DFT results

PET-OMat-S (machine-learned potential) gives RbCdCl$_3$ (P6$_3$/mmc, no. 194) ((10$\bar{1}$0) plane strained biaxially by -1.5%) (remark: without LO-TO splitting) a highest phonon wavenumber at q = 0 (without LO–TO splitting) of 245 cm⁻¹.
r²SCAN gives PtAu3 (C2/m) (+2.4% biaxial strain in the (001) plane) a lowest optical-branch frequency at the BZ center (negative for an imaginary mode) of 45.57 cm⁻¹.
Experimentally, CrCo2In (Fm-3m) has a saturation moment per atom of 0.275 μB (Heusler). LDA gives CrCo$_2$In (Fm$\bar{3}$m, no. 225) a magnetization M of 0.8 μB per atom.
MACE-MPA-0 (machine-learned potential) predicts that Sc$_2$Si$_3$ (Imm2, no. 44) has a formation energy of -0.5 eV/atom.
SOGGA11 gives NbNi$_2$Si$_2$ (P4/mbm, no. 127) a formation energy of -0.4 eV/atom.
PBEsol+DMFT predicts that LaCuO$_3$ (R$\bar{3}$c, no. 167) (+1.2% uniaxial deformation along [11$\bar{2}$0]) has a largest local d moment surviving at long times in the paramagnet of 0.107 Bohr magnetons, a largest instantaneous d-shell magnetic moment of 0.941 Bohr magnetons and a quasiparticle mass renormalisation of 1.318.
OFR2 gives HfNb$_4$ (R$\bar{3}$m, no. 166) a cell volume per atom of 18 Å³/atom.
r²SCAN predicts that Sr$_2$ZnPBi (P2$_1$/m, no. 11) (remark: without LO-TO splitting) has a highest phonon wavenumber at q = 0 (without LO–TO splitting) of 365 cm⁻¹.
HSE gives Be$_3$CdTe$_4$ (P$\bar{4}$3m, no. 215) (fixed Be$_3$ZnTe$_4$ cell) a calculated E$_g$ of 2.5 eV.
rev-vdW-DF2 gives In4Pb (C2/m) a density of states within about 0.4 eV of the Fermi energy of 0.466 states/eV per atom.
MACE-MPA-0 (machine-learned potential) predicts that MgAu$_4$Sn (F$\bar{4}$3m, no. 216) has a formation energy of -0.2 eV/atom.
Experimentally, VSi2 (P6222) has a formation enthalpy of -125.52 kJ/mol (298 K). MACE-MPA-0 (machine-learned potential) gives C40 VSi$_2$ (P6$_2$22, no. 180) a formation energy of -0.5 eV/atom.
r²SCAN+rVV10 gives SrNiSnN (P4/nmm, no. 129) (remark: doubtful) a density of states within about 0.2 eV of the Fermi energy of 0.253 states/eV per atom.
LDA+U predicts that LaNiO2 (P4/mmm) (-0.8% biaxial strain in the (001) plane) (remark: doubtful) has an elastic strain energy of 1.941 meV per atom and a ⟨σ$_∥$⟩ (tension positive) of -3.263 GPa.
GFN1-xTB (tight binding) gives Al6PAs5 (C222) (remark: without LO-TO splitting) a highest phonon wavenumber at q = 0 (without LO–TO splitting) of 404 cm⁻¹.
Measurements on SrY2O4 (Pnma) find a band gap of 6.1 eV (vacuum-ultraviolet reflectance). r²SCAN+rVV10 gives SrY$_2$O$_4$ (Fd$\bar{3}$m, no. 227) a calculated minimum direct band gap of 4.536 eV.
PET-OMat-S (machine-learned potential) predicts that MgHfSe$_3$ (R$\bar{3}$, no. 148) has a second-order elastic constant C$_{44}$ of 23.82 GPa, a Poisson's ratio (Voigt–Reuss–Hill average) of 0.315, a longitudinal sound speed in the polycrystalline material of 3.943 km s⁻¹, a polycrystalline shear wave velocity of 2.049 km s⁻¹ and a Θ$_D$ (elastic) of 235.6 K.
TASK gives K$_5$CuSb$_2$ (R$\bar{3}$m, no. 166) a calculated E$_g$ of 2.5 eV.
r²SCAN predicts that RuPt4 (I4/m) has a lowest optical-branch frequency at the BZ center (negative for an imaginary mode) of 109.6 cm⁻¹.
AM05 gives Be4SO3 (P-43m) (remark: doubtful) a directionally averaged hole effective mass (harmonic mean) of 0.676 m_0.
PET-OMat-S (machine-learned potential) gives Pb$_2$MgSn$_2$S$_5$ (R$\bar{3}$m, no. 166) (fixed Pb$_2$CdSn$_2$S$_5$ cell) (remark: without LO-TO splitting) a highest phonon wavenumber at q = 0 (without LO–TO splitting) of 268 cm⁻¹.
Measurements on unstrained Cr3Si (Pm-3n) find a volume of 11.81 Å³/atom (diffraction). HSE gives Cr3Si (Pm-3n) (-2.4% biaxial strain in the (001) plane) a cell volume per atom of 11 Å³/atom.
HSE predicts that Ga$_2$B$_5$N$_6$P (R3m, no. 160) has a formation energy of -0.5 eV/atom.
r²SCAN gives Cd$_3$TeS$_2$ (C2, no. 5) an a-axis lattice constant of 20.92 Å, a lattice constant b of 4.252 Å, a c of 7.183 Å, a calculated density of 5.846 g/cm^3, an average nearest-neighbor distance of 2.609 Å and a β (conventional cell) of 109.9 deg.